When SrC2 (I4/mmm) is measured, the volume is 19.09 Å³/atom (diffraction). We ran optB88-vdW on SrC2 (strontium carbide) (P4_2/mnm) and found that its volume is 20.6 Å³ per atom.

When Ni5 Zr1 (Cmmm) (+1.6% uniaxial strain along [010]) is calculated with OFR2, the volume is 12.0 Å³ per atom.

When unstrained SrIn2O4 (Pnma) is measured, the volume is 13.10 Å³/atom (diffraction). When calcium ferrite-type strontium indate (-1.2% uniaxial strain along [001]) is calculated with PET-MAD-S 1.6+D3(BJ) (machine-learned potential), the volume is 13.1 Å³ per atom.

We ran HSE on Ag1 Cs3 Te1 (P6_3/m) (-1% uniaxial strain along [0001]) and found that its volume is 50.2 Å³ per atom.

We ran r²SCAN on Al6 Ca1 Pd1 (P4/mmm) and found that its volume is 19.3 Å³ per atom.

We ran HSE on Hf1 N2 W1 (P-6m2) and found that its volume is 12.4 Å³ per atom.

When inverse Heusler Mn2FeAl (F-43m) is calculated with GGA-PBEsol (remark: doubtful), the volume is 11.3 Å³ per atom.

Measurements on Ba1 Bi1 Na1 (P-62m) find a volume of 36.16 Å³/atom (diffraction). When Ba1 Bi1 Na1 (F-43m) is calculated with PBEsol+D3(BJ), the volume is 39.7 Å³ per atom.

We ran HSE06+D3 on ZrS2 (zirconium disulfide) (P6_3mc) (+2% uniaxial strain along [11-20]) and found that its volume is 23.7 Å³ per atom.

We ran MACE-MPA-0 (machine-learned potential) on Mg3 S1 Te2 (Cc) (at 0.5 GPa) and found that its volume is 30.0 Å³ per atom.

We ran MS2 on Li2SrSiO4 (I-42m) and found that its volume is 11.1 Å³ per atom.

Measurements on Cr3Pt (Pm-3n) at ambient pressure find a volume of 13.03 Å³/atom (diffraction). When A15 Cr3Pt (Pm-3n) (at 6 GPa) is calculated with MS-B86bl, the volume is 12.0 Å³ per atom.

When TiV2TaC4 (R3m) is calculated with r2SCAN+SOC, the volume is 9.8 Å³ per atom.

We ran GGA-PBEsol on Ca2 O6 Os1 (P-3) and found that its volume is 11.5 Å³ per atom.

Experimentally, unstrained TiPd3 (Pm-3m) has a volume of 13.94 Å³/atom (diffraction). We ran GGA-PBEsol on L12 TiPd3 (-1.5% uniaxial strain along [111]) and found that its volume is 14.4 Å³ per atom.

When Bi1 Ca1 O6 P1 (P312) is calculated with r²SCAN, the volume is 12.4 Å³ per atom.

We ran r²SCAN on ordered Ga0.8Al0.2N (I-4) and found that its volume is 11.2 Å³ per atom.

We ran DFT-LDA on Pb3 Se1 Te2 (P-3m1) and found that its volume is 30.3 Å³ per atom.

When Al2 B1 Ga1 N4 (I-4) (-1% biaxial strain in the (001) plane) is calculated with SOGGA, the volume is 9.2 Å³ per atom.

When Pt1 Se1 Te1 (P-3m1) is calculated with r2SCAN+rVV10, the volume is 22.6 Å³ per atom.

When AgCdAsO4 (I-4) is calculated with MACE-MPA-0 (machine-learned potential), the volume is 17.3 Å³ per atom.

When Al2 Ga1 N3 (P-3m1) (+1% uniaxial strain along [11-20]) is calculated with DFT-LDA, the volume is 8.5 Å³ per atom.

As measured, Rb2WCl6 (Fm-3m) has a volume of 27.42 Å³/atom (293 K, diffraction). We ran GGA-PBEsol on vacancy-ordered double perovskite Rb2WCl6 (Fm-3m) and found that its volume is 26.6 Å³ per atom.

Experimentally, NaBO2 (R-3c) has a volume of 11.08 Å³/atom (diffraction). When NaBO2 (Cmc21) is calculated with vdW-DF3-opt2, the volume is 12.9 Å³ per atom.

As measured, unstrained AgAlO2 (P63/mmc) has a volume of 11.09 Å³/atom (diffraction). We ran rVV10 on delafossite silver aluminate (R-3m) (+1.6% biaxial strain in the (0001) plane) and found that its volume is 11.8 Å³ per atom.

When PdPtAgZn (I4/mmm) is calculated with r²SCAN, the volume is 15.1 Å³ per atom.

We ran r²SCAN on As1 Cl1 I2 Mg3 (Pm) and found that its volume is 32.8 Å³ per atom.

When Bi2 La3 Se1 (Immm) is calculated with HSE, the volume is 33.7 Å³ per atom.

We ran MACE-MPA-0 (machine-learned potential) on ordered Hf0.75Ti0.25P (P3m1) and found that its volume is 17.3 Å³ per atom.

We ran EAM (force field) on Au3 Fe1 (I4/mmm) and found that its volume is 15.5 Å³ per atom.

We ran rMS-RPBEl on Pt1 Ta1 (Cmcm) and found that its volume is 16.4 Å³ per atom.

We ran DFT-LDA on ordered Ge0.25Sn0.75 (I-42d) and found that its volume is 30.0 Å³ per atom.